DFT results

PBEsol gives AlVSe4 (I-4) (-1.2% biaxial strain in the (001) plane) a lattice parameter a of 5.388 Å, a c of 10.23 Å, a ρ of 4.403 g/cm³, an avg. NN distance r_NN of 2.301 Å, a minimum distance from Se to its nearest neighbors of 2.280 Å and a maximum first-shell bond length around selenium of 2.409 Å.

PBE predicts that a nanosheet of WSSe has a lattice parameter a of 3.252 Å, a unit cell dimension b of 5.624 Å, an avg. NN distance r_NN of 2.460 Å and a vertical distance between the top and bottom atoms of 3.393 Å.

LDA predicts that AlBN2 (P-4m2) has a lattice parameter a of 2.777 Å, a c of 4.102 Å, a ρ of 3.456 g/cm³, an avg. NN distance r_NN of 1.681 Å, a minimum distance from Al to its nearest neighbors of 1.831 Å and a maximum first-shell bond length around aluminum of 1.831 Å.

r2SCAN+D3(BJ) gives α-Bi2SeO5 (Aem2) (-1.5% biaxial strain in the (100) plane) a lattice parameter a of 11.48 Å, a unit cell dimension b of 16.03 Å, a c of 5.400 Å, a ρ of 7.709 g/cm³, an avg. NN distance r_NN of 1.931 Å and a minimum distance from O to its nearest neighbors of 1.704 Å. Measurements on Bi2SeO5 (Aem2) find a = 11.425, b = 16.244, c = 5.487 Å (293 K, diffraction, on the paper's own axes).

r2SCAN predicts that CaGa2 (P63/mmc) (-1% biaxial strain in the (0001) plane) has a lattice parameter a of 4.399 Å, a c of 7.429 Å, a ρ of 4.788 g/cm³, an avg. NN distance r_NN of 2.734 Å, a minimum distance from Ga to its nearest neighbors of 2.615 Å and a maximum first-shell bond length around gallium of 3.339 Å. Experimentally, unstrained CaGa2 (P63/mmc) has a = 4.471, c = 7.392 Å (Guinier powder XRD).

PBEsol predicts that Ga3PAsSb (Cm) has a lattice parameter a of 13.43 Å, a unit cell dimension b of 4.056 Å, a c of 5.725 Å, a ρ of 5.140 g/cm³, an avg. NN distance r_NN of 2.422 Å and a lattice angle β of the conventional cell of 115.2 °.

PBE+D3(BJ) gives TiMoSe2S2 (P-6m2) (-3% biaxial strain in the (0001) plane) a lattice parameter a of 3.175 Å, a c of 12.49 Å, a ρ of 5.574 g/cm³, an avg. NN distance r_NN of 2.458 Å, a minimum distance from Se to its nearest neighbors of 2.511 Å and a maximum first-shell bond length around selenium of 2.511 Å.

PBE gives AuBiO2 (P4mm) a lattice parameter a of 4.075 Å, a ρ of 11.01 g/cm³ and an avg. NN distance r_NN of 2.313 Å.

PBEsol predicts that praseodymium nitride (Fm-3m) has a lattice parameter a of 4.975 Å, a ρ of 8.355 g/cm³ and an avg. NN distance r_NN of 2.488 Å. When it is measured, a = 5.16 Å (NaCl type, structure type probable) and the density is 7.49 g/cm³ (cubic, theoretical (fully dense) density).

PBE+U gives EuNiF4 (Cmc21) a lattice parameter a of 4.036 Å, a unit cell dimension b of 14.67 Å and a c of 5.694 Å.

r2SCAN gives ordered Sn0.4Si0.1Ge0.5 (Imm2) (-1.5% biaxial strain in the (001) plane) a lattice parameter a of 4.183 Å, a unit cell dimension b of 4.187 Å, a c of 30.57 Å, a ρ of 5.372 g/cm³, an avg. NN distance r_NN of 2.551 Å and a minimum distance from Sn to its nearest neighbors of 2.589 Å.

PBE+U gives EuCo12B6 (R-3m) a lattice parameter a of 9.433 Å and a c of 7.447 Å.

r2SCAN predicts that Sn2SiGe3 (Cm) (+1% uniaxial strain along [010]) has a lattice parameter a of 15.62 Å, a unit cell dimension b of 4.211 Å, a c of 9.953 Å, a ρ of 5.105 g/cm³, an avg. NN distance r_NN of 2.506 Å and a minimum distance from Ge to its nearest neighbors of 2.387 Å.

PBE+U predicts that CsPtNiF6 (Imma) has a lattice parameter a of 7.288 Å, a unit cell dimension b of 8.254 Å and a c of 10.32 Å.

PBEsol gives monoclinic zirconia (-1.6% biaxial strain in the (010) plane) a lattice parameter a of 5.046 Å, a unit cell dimension b of 5.275 Å, a c of 5.211 Å, a ρ of 5.985 g/cm³, an avg. NN distance r_NN of 2.072 Å and a minimum distance from Zr to its nearest neighbors of 2.041 Å. When ZrO2 (monoclinic (baddeleyite), P21/c) is measured, a = 5.145, b = 5.208 Å (on the paper's own axes). When unstrained ZrO2 (monoclinic, P21/c) is measured, the density is 5.73 g/cm³ (free from Hf).

PBEsol predicts that ordered Zr0.5Ti0.5Mo2N3 (P-3m1) has a lattice parameter a of 2.861 Å, a c of 16.98 Å, a ρ of 8.373 g/cm³ and an avg. NN distance r_NN of 2.155 Å.

r2SCAN predicts that CdO (Fm-3m) (at 4 GPa) has a lattice parameter a of 4.685 Å, a ρ of 8.295 g/cm³, an avg. NN distance r_NN of 2.342 Å, a minimum distance from Cd to its nearest neighbors of 2.342 Å, a maximum first-shell bond length around cadmium of 2.342 Å and a relative change in volume ΔV/V_0 of -2.488 %. In the lab, CdO (Fm-3m) at ambient pressure shows a = 4.695 Å (298 K) and a density of 8.15 g/cm³ (293 K, crystalline).

r2SCAN gives orthorhombic PtSi (Pnma) a lattice parameter a of 5.612 Å, a unit cell dimension b of 3.611 Å, a c of 5.959 Å, a ρ of 12.28 g/cm³, an avg. NN distance r_NN of 2.418 Å and a minimum distance from Pt to its nearest neighbors of 2.418 Å. In experiments on it, a = 5.61, b = 3.6, c = 5.95 Å (powder, X-ray diffraction, on the paper's own axes) and the density is 12.394 g/cm³ (MnP type, X-ray density).

PBEsol gives PbTi2SnO6 (P4/mmm) (at 1.5 GPa) a lattice parameter a of 3.902 Å, a c of 7.802 Å, a ρ of 7.238 g/cm³ and an avg. NN distance r_NN of 2.109 Å.

r2SCAN predicts that BaSrNb2O6 (P4/mmm) has a lattice parameter a of 4.069 Å, a c of 8.136 Å, a ρ of 6.247 g/cm³ and an avg. NN distance r_NN of 2.193 Å.

PBEsol predicts that Ag6GeMoS8 (Pm) has a lattice parameter a of 6.611 Å, a unit cell dimension b of 7.733 Å, a c of 6.806 Å, a ρ of 5.118 g/cm³, an avg. NN distance r_NN of 2.313 Å and a lattice angle β of the conventional cell of 90.79 °.

PBE gives CaAgP (P-62m) (+1% uniaxial strain along [0001]) a lattice parameter a of 7.049 Å, a c of 4.244 Å, a ρ of 4.881 g/cm³, an avg. NN distance r_NN of 2.764 Å, a minimum distance from P to its nearest neighbors of 2.682 Å and a maximum first-shell bond length around phosphorus of 3.005 Å. When unstrained CaAgP (P-62m) is measured, a = 7.045, c = 4.174 Å (powder, Guinier X-ray diffraction).

PBEsol gives B2 NiAl (Pm-3m) a lattice parameter a of 2.862 Å, a ρ of 6.069 g/cm³ and an avg. NN distance r_NN of 2.478 Å. As measured, it has a = 2.881 Å (B2) and a density of 5.86 g/cm³.

PBEsol gives CuSbF4 (Cmmm) (at 12 GPa) a lattice parameter a of 6.580 Å, a c of 3.732 Å, a ρ of 5.609 g/cm³, an avg. NN distance r_NN of 2.002 Å, a maximum first-shell bond length around copper of 2.220 Å and a relative change in volume ΔV/V_0 of -12.52 %.

PBE gives ordered Cr2CoP2.75As0.25 (Pm) a lattice parameter a of 5.296 Å, a unit cell dimension b of 3.119 Å, a c of 17.73 Å and a lattice angle β of the conventional cell of 90.20 °.

PBE gives cubic lanthanum aluminate (Pm-3m) (-1% biaxial strain in the (111) plane) a lattice parameter a of 3.800 Å, a ρ of 6.472 g/cm³, an avg. NN distance r_NN of 2.055 Å, a minimum distance from La to its nearest neighbors of 2.674 Å, a maximum first-shell bond length around lanthanum of 2.701 Å and an ε_⊥ (normal to the (111) plane) of 0.491 %. Experiment gives unstrained LaAlO3 (cubic, Pm-3m) a = 3.81 Å (high-temperature phase, above 435 C). Experiment gives unstrained LaAlO3 (pseudocubic perovskite, R-3c) a density of 6.51 g/cm³ (single crystal, 298 K).

PBE gives Fe2Pd5Cu3B2 (F-43m) a lattice parameter a of 10.64 Å.

PBE predicts that ordered Hf0.5Zr0.5NbN2 (Pmmm) (+1.5% biaxial strain in the (100) plane) has a lattice parameter a of 3.131 Å, a unit cell dimension b of 4.562 Å, a c of 6.460 Å, a ρ of 9.207 g/cm³, an avg. NN distance r_NN of 2.241 Å and a minimum distance from Zr to its nearest neighbors of 2.277 Å.

PBEsol gives SnSiGe8C2 (Cm) (-0.8% biaxial strain in the (010) plane) a lattice parameter a of 19.73 Å, a unit cell dimension b of 3.814 Å, a c of 6.527 Å, a ρ of 5.386 g/cm³, an avg. NN distance r_NN of 2.200 Å and a minimum distance from Si to its nearest neighbors of 1.883 Å.

PBE predicts that ZrSi2N4 (Pm) (-1% uniaxial strain along [100]) has a lattice parameter a of 7.778 Å, a unit cell dimension b of 3.089 Å, a c of 7.876 Å, a ρ of 3.903 g/cm³, an avg. NN distance r_NN of 1.799 Å and a minimum distance from Si to its nearest neighbors of 1.710 Å.

PBEsol gives InGa3As3Bi (Amm2) (at 2 GPa) a lattice parameter a of 4.140 Å, a unit cell dimension b of 8.315 Å, a c of 11.76 Å, a ρ of 6.213 g/cm³, an avg. NN distance r_NN of 2.478 Å and a minimum distance from Ga to its nearest neighbors of 2.428 Å.

PBEsol gives hexagonal close-packed titanium a lattice parameter a of 2.901 Å, a c of 4.590 Å, a ρ of 4.752 g/cm³, an avg. NN distance r_NN of 2.841 Å and a minimum Ti–neighbor distance d_min of 2.841 Å. Experimentally, it has a = 2.95, c = 4.67 Å (hcp) and a density of 4.51 g/cm³ (α, hcp, 293 K).